Calculated properties

crystal, symmetry, system, lab value, theory, remark, calculated band gap [eV]
hexagonal La2O2S, P-3m1, "(11-20) surface, 6.0 Å film", -, WC, -, 2.34
Mg2ZnO3, P-3m1, "(10-10) surface, 10.4 Å film", -, DFT (PBE), doubtful: the gap is so narrow that the bands may be crossed or inverted, 0.13
PbSi7, R3m, "(11-20) slab, slab thickness = 9.9 Å", -, DFT (PBEsol), -, 0.00
SnPtS2Se2, P2/m, "two-dimensional (2D) nanosheet, thickness of 2 layers", -, HSE06@PBE, -, 1.82
BaSrMg2, -, "(010) film, about 8 Å thick (on the ordered crystal's own axes)", -, DFT (PBE), -, 0.00
ScAlN2, C2/m, "(010) slab, slab thickness = 4.5 Å", -, LAK, -, 0.68
rucklidgeite (PbBi2Te4), -, "two-dimensional (2D) nanosheet, 1L", "PbBi2Te4 (R-3m): band gap = 0.23 eV (an indirect gap, at 17 K, by angle-resolved photoemission, on a single crystal)", hybrid DFT (HSE06), -, 1.44
Cd2V2O7, C2/m, -, -, hybrid DFT (HSE06), -, 3.91
stishovite (SiO2), P42/mnm, "(110) surface, 5.9 Å film", "bulk SiO2 (P42/mnm): optical gap = 8.75 eV (single crystal, 290 K, optical absorption threshold)", HSE06@PBE, -, 6.16
SrCu2Sb2, P4/nmm, "(100) slab, slab thickness = 4.6 Å", "bulk SrCu2Sb2 (P4/nmm): band gap = 0 eV (a metal, no gap)", vdW-DF, -, 0.00
zinc-blende CdTe, F-43m, "(110) slab, slab thickness = 4.6 Å", "bulk CdTe (sphalerite, F-43m): band gap = 1.5 eV (at Γ)", vdW-DF, -, 2.21
In2Ga3As4Sb, R3m, -, -, hybrid DFT (HSE06), -, 0.27
ScAlBr5Cl, P1, -, -, GW (G0W0@PBE), -, 4.17
Zr2S2SeTe, Pm, -, -, PBE+D3(BJ), -, 0.00
tetragonal YPO4, -, -, "optical gap = 8.55 eV (powder, 7 K, exciton peak in VUV luminescence excitation spectrum)", HSE06@PBE, -, 8.09
Heusler TiRu2Al, Fm-3m, "(110) surface, 12.8 Å film", -, DFT-LDA, -, 0.00
GeSi2N4, P2_1/m, "(010) slab, slab thickness = 5.9 Å", -, HSE03, -, 2.61
In2Ga4SeS5, Cm, -, -, r²SCAN+D3(BJ), -, 1.50
trigonal Ti2C, R-3m, -, -, DFT (PBE), -, 0.00
CdZnTe2, I-42d, "(110) slab, slab thickness = 8.9 Å", -, DFT (PBEsol), -, 1.63
Sn3PbS2Se2, -, two-dimensional (2D) nanosheet, -, DFT (PBEsol), -, 1.03
Sc3AlN4, P2_1/m, -, -, DFT (PBEsol), -, 0.16
beta-GaS, P6_3/mmc, -, band gap = 2.5 eV, DFT-LDA, -, 1.40
MoGe2, -, "(001) slab, approximately 12 Å thick, with Si on the outermost Ge sites", -, DFT (PBEsol), -, 0.00